Computed values

formula	symmetry	case	functional	cell volume per atom [A^3/atom]	experiment
GeIBr2	C2/m, no. 12	at a pressure of 1 GPa	r²SCAN+D3(BJ)	34.7	-
Sr3In3Ge2NbO14	P321, no. 150	-	DFT (PBEsol)	14.6	-
Ta6HgAu	P4/mmm, no. 123	-	DFT (PBEsol)	17.8	-
C6H4Br2O2S	Pc, no. 7	-2% isotropic strain within the (001) plane	PET-MAD-S 1.6+D3(BJ) (machine-learned potential)	13.3	-
Co2NiIr2Al5	P1, no. 1	ordered Cm structure	r2SCAN meta-GGA	12.5	-
CsCl-type iron monosilicide	-	-	DFT (PBEsol)	10.2	-
GeAs2S2Te2	Pmm2, no. 25	at a pressure of 0.5 GPa	r2SCAN meta-GGA	25.3	-
selenium (Se)	P-1, no. 2	at a pressure of 1 GPa	DFT-LDA	25.6	Se (P21/c) at ambient pressure: volume 30.13 Å³/atom (diffraction)
CsHgScF6	P312, no. 149	-	PET-MAD-S 1.6 (machine-learned potential)	21.0	-
Sr2Pt3AuGa4	P-4m2	-1% biaxial strain in the (001) plane	r2SCAN meta-GGA	20.1	-
CsTiSe2	C2/c	-	r2SCAN meta-GGA	36.0	-
Ni3AuSe	Pm-3m	-	DFT (PBEsol)	15.4	-
Cs3H2F	Cmcm, no. 63	-	r2SCAN meta-GGA	30.2	-
Ba2PtFeZn6	Fm-3m, no. 225	at a pressure of 2 GPa	DFT (PBEsol)	21.2	-
InB3N4	Amm2, no. 38	+0.75% isotropic strain within the (010) plane	TPSS	10.0	-
Zr2CrWTa4C8	P-1, no. 2	+3% isotropic strain within the (001) plane	DFT (PBEsol)	11.5	-